First-principles data

PBEsol predicts that In6Te2S (C2/m) has an enthalpy of formation of -0.20 eV/atom.
G0W0+BSE predicts that urea (CH$_{4}$N$_{2}$O) (P$\bar{4}$2$_{1}$m, #113) has a lowest direct exciton binding energy of 2.462 eV, a lowest dipole-allowed exciton energy of 7.012 eV and a refractive index n at 589 nm with electron-hole interaction of 1.602. As measured, it has a refractive index of 1.484 (at 589 nm, in the basal plane, mineralogical optical data).